Computed values

Mg2GaAl3O8 (R3m), +2.4% biaxial strain in the (10-10) plane; SevenNet-l3i5 (machine-learned potential); atomic volume: 10.2 Å3/atom
ReTe2Cl12 (P-1), -2.4% uniaxial strain along [001]; rev-vdW-DF2; atomic volume: 26.4 Å3/atom [observed: unstrained ReTe2Cl12 (R-3): volume 28.20 Å³/atom (diffraction)]
Hf2Mn3Ga (R-3m), at 5 GPa; r2SCAN meta-GGA; atomic volume: 13.9 Å3/atom
CsCl-type plutonium monosulfide; r2SCAN meta-GGA; atomic volume: 20.7 Å3/atom [observed: PuS (Fm-3m): volume 21.21 Å³/atom (diffraction)]
boron monosulfide (BS) (Fmm2); DFT-LDA; atomic volume: 13.4 Å3/atom
Na2BrI (Imma); HSE06 hybrid DFT; atomic volume: 30.4 Å3/atom
SrAgAl (P-62m); vdW-DF2; atomic volume: 27.4 Å3/atom
Rh2Pd3 (R-3m), +1.6% uniaxial strain along [1-100]; PET-OMat-S (machine-learned potential); atomic volume: 14.9 Å3/atom
SnCl3F3Si (C2/m); DFT-LDA; atomic volume: 21.4 Å3/atom
Mg2Hg2ZnTe5 (R3m); DFT (PBEsol); atomic volume: 32.8 Å3/atom
lithium metavanadate (LiVO3) (R-3); LDA+U; atomic volume: 9.3 Å3/atom
NbAl8 (I4/mmm); optPBE-vdW; atomic volume: 16.6 Å3/atom
W4S6TeSe (P1); GFN1-xTB (tight binding) (remark: doubtful: it relaxed to a cell whose proportions differ from the given one's by over 8%); atomic volume: 17.5 Å3/atom
BaYFe4P4 (P4/mmm), at 3 GPa; DFT (PBEsol); atomic volume: 15.0 Å3/atom
HoAs2O4Cl (P4/mmm); DFT (PBEsol); atomic volume: 13.6 Å3/atom
W2Co3Ni3 (R32), +0.75% biaxial strain in the (0001) plane; MACE-MPA-0 (machine-learned potential); atomic volume: 12.1 Å3/atom
MgIrSn2 (Cmcm); DFT (PBEsol); atomic volume: 20.2 Å3/atom
Pb2AlNbO6 (Fm-3m), +1.2% uniaxial strain along [110]; HSE06 hybrid DFT; atomic volume: 12.1 Å3/atom
Re2Co2Pd2GaAl (P-4m2); PET-OMat-S (machine-learned potential); atomic volume: 13.7 Å3/atom
Ni2In (Cmcm), -1.5% uniaxial strain along [100]; r2SCAN meta-GGA; atomic volume: 13.5 Å3/atom [observed: unstrained Ni2In (P63/mmc): volume 13.56 Å³/atom (diffraction)]
NbMoWReSe8 (Pmm2), -0.75% biaxial strain in the (010) plane; r²SCAN+D3(BJ); atomic volume: 20.3 Å3/atom
half-Heusler ErNiSb; MACE-MPA-0 (machine-learned potential); atomic volume: 21.1 Å3/atom [observed: volume 20.55 Å³/atom (diffraction)]
W2Si3C5 (Imm2); DFT-LDA; atomic volume: 11.2 Å3/atom
C6H2B2Cl2Se4 (P-1), at 2 GPa; HSE06+D3; atomic volume: 17.0 Å3/atom